Computed values

HSE06 hybrid DFT run on SrCu3O4 (Cmmm, #65) (remark: doubtful) finished: magnetic moment per atom = 0.12 Bohr magnetons per atom
SevenNet-l3i5 (machine-learned potential) run on CrPd2Ni3P3 (Amm2, #38) finished: average volume per atom = 12.1 Å³/atom
r2SCAN+rVV10 run on MnNiPdSe6 (P312, #149) (remark: not the ground state; without LO-TO splitting) finished: highest phonon wavenumber at q = 0 (without LO–TO splitting) = 277 cm-1
G0W0+BSE run on CsHO (Cmc21) finished: Eb (lowest direct exciton) = 0.692 eV, n at 589 nm including e–h interaction = 1.776
HSE06 hybrid DFT run on GaAl4N2P3 (I-4m2), -1.2% biaxial strain in the (001) plane finished: theoretical band gap = 0.47 eV
HSE06 hybrid DFT run on La3Y3Bi3Te2Se (Cm, #8), at 2 GPa finished: near-Fermi-level density of states (DOS, window half-width ≈ 0.4 eV) = 0.378 states/eV per atom
TPSSh run on ordered Mg0.5Zn0.5O (I-42d, #122) finished: average volume per atom = 12.0 Å³/atom
HSE06 hybrid DFT run on Nb2Pt3 (Immm, #71) finished: heat of formation = -0.81 eV per atom
DFT-LDA run on MgCd2S3 (P3m1, #156) finished: average electron effective mass = 0.15 m0
HISS run on Ni3Sn-type Sc3In finished: average volume per atom = 23.5 Å³/atom; vs experiment: volume = 23.13 Å³/atom (diffraction)
DFT (PBEsol) run on NbSn2 (I4/mcm, #140) finished: theoretical band gap = 0.00 eV; vs experiment: NbSn2 (Fddd): band gap = 0 eV (a metal, no gap)
DFT (PBEsol) run on 3R-copper aluminum dioxide finished: average volume per atom = 9.9 Å³/atom; vs experiment: volume = 10.04 Å³/atom (diffraction)
HSE06 hybrid DFT run on Heusler MnPd2In, biaxially strained by -0.75% in the (001) plane finished: theoretical band gap = 0.00 eV
MACE-MPA-0 (machine-learned potential) run on ordered Mg0.4Cd0.6S0.8Te0.2 (R3m, #160) finished: average volume per atom = 27.3 Å³/atom
DFT (PBEsol) run on K3Na6As2P (Immm), +3% biaxial strain in the (010) plane, other dimensions held (remark: without LO-TO splitting) finished: highest phonon wavenumber at q = 0 (without LO–TO splitting) = 195 cm-1
r2SCAN meta-GGA run on AuAlS2 (P2/c, #13) finished: average electron effective mass = 0.29 m0
CAM-B3LYP run on SrGeSb2O8 (C2/m, #12) finished: average volume per atom = 14.6 Å³/atom
HSE06 hybrid DFT run on monoclinic wolframite scandium orthoniobate, uniaxially strained by +2% along [001] finished: theoretical band gap = 5.13 eV; vs experiment: unstrained ScNbO4 (monoclinic wolframite-type, P2/c): band gap = 4.8 eV (powder, UV-vis diffuse reflectance)
MS-PBEl run on monoclinic lithium manganese dioxide (remark: not the ground state) finished: magnetic moment per atom = 1.00 Bohr magnetons per atom
HLE17 run on ZnIn2S2Se2 (P1, #1), at 4 GPa finished: theoretical band gap = 1.96 eV
DFT-LDA run on In4NPAs2 (R3m, #160) finished: near-Fermi-level density of states (DOS, window half-width ≈ 0.2 eV) = 0.098 states/eV per atom
HSE06 hybrid DFT run on Zr3RuCd2 (P4/mmm, #123) (remark: doubtful: it includes the strain energy of another functional's geometry) finished: heat of formation = -0.31 eV per atom
DFT (PBEsol) run on CdH4O2BrCl (Cm, #8), in the unit cell of MgH4O2BrCl finished: average high-frequency dielectric constant = 3.005, directionally averaged long-wavelength refractive index = 1.733
HSE06 hybrid DFT run on Ca2AgAuO4 (C2/m) (remark: doubtful) finished: harmonic mean of the directional hole effective masses = 0.868 m0
r2SCAN+D3(BJ) run on MgZn2Te3 (P-4m2) finished: average volume per atom = 29.7 Å³/atom
rMS-RPBEl run on TaWSe3S (Pm, #6), biaxially strained by +1.5% in the (001) plane finished: near-Fermi-level density of states (DOS, window half-width ≈ 0.2 eV) = 0.459 states/eV per atom
rVV10 run on Zr2SnPtSe8 (P3m1, #156), biaxially strained by +3% in the (0001) plane (remark: without LO-TO splitting) finished: highest phonon wavenumber at q = 0 (without LO–TO splitting) = 224 cm-1
WC run on BaCo2GeP (I4mm) (remark: doubtful: it includes the strain energy of another functional's geometry) finished: heat of formation = -0.67 eV per atom
PBEsol+SOC run on Al6AsSb5 (P3m1, #156) (remark: doubtful: the gap is so narrow that the bands may be inverted) finished: harmonic mean of the directional hole effective masses = 0.152 m0
r2SCAN meta-GGA run on Cu2O3 (Fdd2) finished: average electron effective mass = 1.14 m0
HSE12 run on Hf2ZrN2 (R-3m, #166) finished: near-Fermi-level density of states (DOS, window half-width ≈ 0.2 eV) = 0.196 states/eV per atom
DFT (PBEsol) run on Mn3ZnS2Te2 (Pm, #6), +1.2% [001]/[010] shear strain finished: magnetic moment per atom = 0.00 Bohr magnetons per atom